DFT results

alpha-Ti by GFN1-xTB (tight binding) -> V/N 18.3 A^3/atom; vs experiment: volume 17.66 Å³/atom (diffraction)
bcc V by LDA -> DOS near E_F (about ±0.2 eV) 1.696 states/eV per atom, mean Fermi speed 4.208 10⁵ m/s
wurtzite GeC (P63mc), -1% biaxial strain in the (0001) plane by PBEsol -> lattice strain Δd/d_0 of the (0001) planes 0.244 %
rock-salt SrS, [001] axis strained by +1%, remaining dimensions unchanged by PW91 (remark: doubtful) -> electron effective mass m* 0.41 m₀
cubic SnPb3Se4 (Pm-3m, no. 221) by PBEsol -> V/N 27.9 A^3/atom
rhombohedral ZnSiN2 (R-3m, no. 166) by PET-OMAD-S (machine-learned potential) -> B_0 259 GPa
cubic LuLi (Pm-3m, no. 221) by PBE+D3(BJ) -> V/N 22.7 A^3/atom
orthorhombic MoAg2 (Immm, no. 71) by r2SCAN -> V/N 16.6 A^3/atom
tetragonal Ta2Co (I4/mcm, no. 140) by PBE -> V/N 15.5 A^3/atom; vs experiment: volume 15.49 Å³/atom (diffraction)
trigonal ordered In0.5Ga0.5P (P3m1, no. 156) by r²SCAN+rVV10 -> calculated band gap E_g 1.05 eV; vs experiment: In0.5Ga0.5P (alloy, F-43m): band gap 1.9 eV (295 K)
tetragonal WNbGeSi3 (P4mm, no. 99) by PBEsol (remark: doubtful) -> ab-plane electron-phonon resistivity at 300 K 13.10 uOhm cm
Ruddlesden-Popper Ba2SnO4 (I4/mmm, no. 139) by PBEsol -> V/N 16.3 A^3/atom; vs experiment: volume 16.17 Å³/atom (diffraction)
D022 TaAl3, -3.6% (110) biaxial strain by r2SCAN -> V/N 14.7 A^3/atom; vs experiment: unstrained TaAl3 (I4/mmm): volume 15.75 Å³/atom (293 K, diffraction)
RhTa3 (Pm-3m) by r2SCAN -> calculated band gap E_g 0.00 eV; vs experiment: RhTa3 (A15, Pm-3n): band gap 0 eV (a metal, no gap)
cubic TiPtSi (F-43m, no. 216) by PBEsol0 -> calculated band gap E_g 2.50 eV
marcasite FeS2 (Pnnm) by PBEsol -> unit-cell parameter a 4.366 Å, lattice constant b 5.331 Å, c 3.343 Å, crystal density 5.120 g cm⁻³, mean nearest-neighbor separation 2.191 Å; vs experiment: a = 4.445, b = 5.425, c = 3.386 Å (diffraction, on the paper's own axes), density 4.89 g/cm³ (marcasite, from specific gravity)